r2SCAN predicts that AlHf4Ni in I422 has a volume of 19 Å³ per atom.

HISS predicts that chalcopyrite CdSnAs2 in I-42d has a volume of 28 Å³ per atom.

MACE-MPA-0+D3(BJ) (machine-learned potential) gives Y2AlInO6 in P21/c a volume of 12 Å³ per atom.

LDA predicts that antiperovskite InNSc3 (-3% [111] uniaxial strain) has a volume of 16 Å³ per atom. Measurements on unstrained InNSc3 (Pm-3m) find a volume of 17.60 Å³/atom (diffraction).

r2SCAN+D3(BJ) gives As2Ba3P in P-62m a volume of 35 Å³ per atom.

MACE-MPA-0 (machine-learned potential) predicts that O7Si2SrZr in C2 has a volume of 13 Å³ per atom. Experimentally, O7Si2SrZr (P21/c) has a volume of 13.28 Å³/atom (295 K, diffraction).

r2SCAN predicts that C54-titanium disilicide (-1.2% (001) biaxial strain) has a volume of 14 Å³ per atom. As measured, unstrained TiSi2 (Fddd) has a volume of 14.14 Å³/atom (diffraction).

r2SCAN+D3(BJ)-ATM predicts that PtRh2 in Immm has a volume of 14 Å³ per atom.